rhombohedral CdCl<sub>2</sub> (R-3m, no. 166), freestanding sheet, 1-layer slab; HSE06@PBE; calculated smallest direct gap 5.311 eV [experiment: bulk CdCl2 (R-3m): band gap = 6.4 eV (single crystal, near-normal-incidence reflectance)]
monoclinic CsZnAs (010) surface (C2/m, no. 12), thickness t = 6.3 Å; TM; calculated smallest direct gap 0.813 eV
triclinic LiC<sub>2</sub>HO<sub>2</sub> (010) surface (P-1, no. 2), thickness t = 9.4 Å; r2SCAN+rVV10; calculated smallest direct gap 3.445 eV
Pb5SSe2Te2 (Immm), (010) surface, 9.3 Å film; DFT-HSE06; calculated smallest direct gap 1.036 eV